Computed values

Ba3CdF8 in Pm-3m by DFT-LDA => bulk elastic modulus 82 GPa
B2 RuAl by DFT (PBE) => bulk elastic modulus 204 GPa; vs experimental value: bulk modulus 208 GPa
Al1 In1 N3 Sc1 in P3m1, trigonal by MACE-MPA-0 (machine-learned potential) => bulk elastic modulus 205 GPa
TaVMoC2 in R3m by PET-OMat-S (machine-learned potential) => bulk elastic modulus 256 GPa
Hf3 N4 V1 in P4/mmm, tetragonal by DFT (PBEsol) => bulk elastic modulus 294 GPa
wurtzite AlN, +2.4% [1-100] uniaxial strain by DFT (PBEsol) => bulk elastic modulus 191 GPa; vs experimental value: AlN (wurtzite, P63mc): bulk modulus 208 GPa (powder, high-pressure XRD)
LiBePS4 in I-4 by DFT (PBEsol) => bulk elastic modulus 38 GPa
tetragonal PbTiO3, at 5 GPa by DFT (PBEsol) => bulk elastic modulus 152 GPa; vs experimental value: PbTiO3 (P4mm) at ambient pressure: bulk modulus 81.56 GPa
gamma-VH2 by DFT (PBEsol) => bulk elastic modulus 191 GPa
layered LiRhO2 in R-3m, -2% biaxial strain in the (0001) plane by DFT (PBEsol) => bulk elastic modulus 143 GPa
diamond-cubic Ge in Fd-3m, at 6 GPa by DFT (PBEsol) => bulk elastic modulus 95 GPa; vs experimental value: Ge (Fd-3m) at ambient pressure: bulk modulus 77 GPa (298 K)
magnesite (MgCO3) in R-3c, rhombohedral by PET-OMAD-S (machine-learned potential) => bulk elastic modulus 110 GPa; vs experimental value: bulk modulus 114 GPa (magnesite)
ordered Ga0.5Al0.5N in R-3m, rhombohedral by DFT (PBEsol) => bulk elastic modulus 249 GPa
FeSi-type CoSi, at 4.5 GPa by PET-OMAD-S (machine-learned potential) => bulk elastic modulus 246 GPa; vs experimental value: CoSi (P213) at ambient pressure: bulk modulus 207 GPa
scheelite-type CaSeO4 by DFT (PBEsol) => bulk elastic modulus 85 GPa
Nb1 Zn2 in Fd-3m, cubic by DFT (PBEsol) => bulk elastic modulus 160 GPa
alpha-alane (AlH3), at 1.5 GPa by DFT (PBEsol) => bulk elastic modulus 45 GPa; vs experimental value: AlH3 (R-3c) at ambient pressure: bulk modulus 47.9 GPa (298 K, DAC XRD compression)
NbSiC2 in R3m by PET-OMAD-S (machine-learned potential) => bulk elastic modulus 196 GPa
Cd1 S2 Sn1 in P-6m2, hexagonal by DFT (PBEsol) => bulk elastic modulus 54 GPa
CdHgS2 in R3m by DFT (PBEsol) => bulk elastic modulus 61 GPa
cubic AlP by PET-OMAD-S (machine-learned potential) => bulk elastic modulus 83 GPa; vs experimental value: bulk modulus 95 GPa
InSb-I, at 4 GPa by DFT (PBEsol) => bulk elastic modulus 61 GPa; vs experimental value: InSb (F-43m) at ambient pressure: bulk modulus 46.2 GPa
body-centered cubic Nb, at 4 GPa by DFT (PBEsol) => bulk elastic modulus 196 GPa; vs experimental value: Nb (bcc, Im-3m) at ambient pressure: bulk modulus 170.3 GPa (polycrystal, 298 K)
ScSe in P63/mmc by DFT (r2SCAN) => bulk elastic modulus 87 GPa
calcite-type GaBO3 by PET-OMAD-S (machine-learned potential) => bulk elastic modulus 197 GPa
Ag1 Al1 Ir1 Ti1 in F-43m, cubic by DFT (PBEsol) => bulk elastic modulus 186 GPa
L12 ScAl3 in Pm-3m, cubic by DFT (PBEsol) => bulk elastic modulus 92 GPa; vs experimental value: bulk modulus 91.5 GPa (L12 ordered cubic, 298 K)
NbIr2Al in P4/mmm by PET-OMAD-S (machine-learned potential) => bulk elastic modulus 240 GPa
N2 V1 Zr1 in R-3m, rhombohedral by DFT (PBEsol) => bulk elastic modulus 289 GPa
ordered ScSb0.75P0.25 in Pm-3m, cubic by PET-OMAD-S (machine-learned potential) => bulk elastic modulus 73 GPa
NiAs-type NiS by DFT (r2SCAN) => bulk elastic modulus 146 GPa; vs experimental value: bulk modulus 156 GPa (NiAs type, isothermal, powder XRD)
Ge1 Mg1 N2 in R-3m, rhombohedral by PET-MAD-S 1.6 (machine-learned potential) => bulk elastic modulus 208 GPa